{"compound": "NdScO3", "space_group": "Pnma", "system": "on the r2SCAN structure", "lab value": "NdScO3 (Pnma): band gap 5.52 eV (film, ellipsometry)", "method": "DD-r2SCANH", "remark": "4f levels left out", "calculated E_gap [eV]": 7.0}
{"compound": "CuMg2", "space_group": "Fddd", "lab value": "volume 18.22 Å³/atom (diffraction)", "method": "DFT (PBEsol)", "mean atomic volume [A^3/atom]": 18}
{"compound": "ZrI3", "space_group": "Pmmn", "method": "r2SCANh", "calculated direct gap Eg^dir [eV]": 1.14}
{"compound": "double perovskite WNiBa2O6", "lab value": "band gap 3.2 eV (powder, UV-visible diffuse reflectance)", "method": "revTPSS", "calculated direct gap Eg^dir [eV]": 2.20}
{"compound": "Pr3Ga3Ge2O10S3", "space_group": "P-62c", "method": "B3LYP", "remark": "4f levels left out", "calculated E_gap [eV]": 4.7}
{"compound": "thio-LISICON Li4GeS4", "system": "r2SCAN-optimized structure", "lab value": "band gap 4.13 eV (orthorhombic)", "method": "DD-r2SCANH with spin-orbit coupling", "calculated direct gap Eg^dir [eV]": 4.59}
{"compound": "NiLu", "space_group": "Pnma", "lab value": "formation enthalpy -95 kJ/mol (give or take 0.023, by high-temperature direct synthesis calorimetry)", "method": "PBE0", "heat of formation [eV atom⁻¹]": -0.4}
{"compound": "3R-CrCuO2", "lab value": "highest zone-centre phonon 703 cm⁻¹ (3-layer polytype, powder, Raman)", "method": "DFT (PBEsol)", "remark": "without LO-TO splitting", "highest Γ-point phonon frequency [cm⁻¹]": 688}
{"compound": "rhombohedral S", "lab value": "volume 24.10 Å³/atom (diffraction)", "method": "vdW-DF2", "mean atomic volume [A^3/atom]": 27}
{"compound": "rhombohedral CsGeCl3", "space_group": "R3m", "method": "BEEF-vdW", "mean atomic volume [A^3/atom]": 35}
{"compound": "spinel CdTm2S4", "method": "SCAN", "mean atomic volume [A^3/atom]": 24}
{"compound": "kesterite ZnCu2GeSe4", "method": "BEEF-vdW", "heat of formation [eV atom⁻¹]": -0.4}
{"compound": "antifluorite K2O", "space_group": "Fm-3m", "lab value": "volume 22.22 Å³/atom (diffraction)", "method": "DFT-LDA", "mean atomic volume [A^3/atom]": 20}
{"compound": "hP12-WB2", "space_group": "P63/mmc", "method": "rVV10", "elastic tensor component C33 [GPa]": 651, "elastic tensor component C44 [GPa]": 216, "elastic tensor component C66 [GPa]": 223}
{"compound": "Sn2Ga2S5", "space_group": "Pna2_1", "system": "r2SCAN-optimized structure", "method": "r2SCAN0", "calculated direct gap Eg^dir [eV]": 3.22}
{"compound": "NbSe3", "space_group": "P21/m", "method": "SCAN, Reuss's bound, as under hydrostatic pressure", "bulk modulus B [GPa]": 27}
{"compound": "LaCsP4O12", "space_group": "P2_1", "system": "r2SCAN-optimized structure", "method": "HSE06 with spin-orbit coupling", "calculated direct gap Eg^dir [eV]": 7.17}
{"compound": "C15 Cr2Nb", "space_group": "Fd-3m", "lab value": "bulk modulus 229.4 GPa (experiment quoted from Chu et al. 1995)", "method": "optB88-vdW", "bulk modulus B [GPa]": 231}
{"compound": "delta-NaAsSe2", "lab value": "a = 5.83, b = 24.27, c = 11.82 Å (diffraction, on the paper's own axes)", "method": "DFT-LDA", "a-axis lattice constant [Å]": 5.661, "b-axis lattice constant [Å]": 23.422, "c-axis lattice parameter [Å]": 11.496}
{"compound": "alpha-IrV", "lab value": "volume 13.67 Å³/atom (diffraction)", "method": "DFT (r2SCAN)", "mean atomic volume [A^3/atom]": 14}
{"compound": "γ-CuBr", "system": "r2SCAN-optimized structure", "lab value": "band gap 2.98 eV (zincblende)", "method": "r2SCAN0", "calculated direct gap Eg^dir [eV]": 3.17}
{"compound": "rutile MnF2", "space_group": "P42/mnm", "lab value": "band gap 9.0 eV (rutile)", "method": "OFR2", "calculated direct gap Eg^dir [eV]": 2.22}
{"compound": "tetragonal CsO2", "lab value": "a = 6.29 Å (CaC2 type, larger face-centred tetragonal cell)", "method": "vdW-DF-cx", "a-axis lattice constant [Å]": 4.342, "c-axis lattice parameter [Å]": 7.252}
{"compound": "tetragonal CsAuBr3 perovskite", "space_group": "I4/mmm", "method": "DFT (r2SCAN)", "heat of formation [eV atom⁻¹]": -1.0}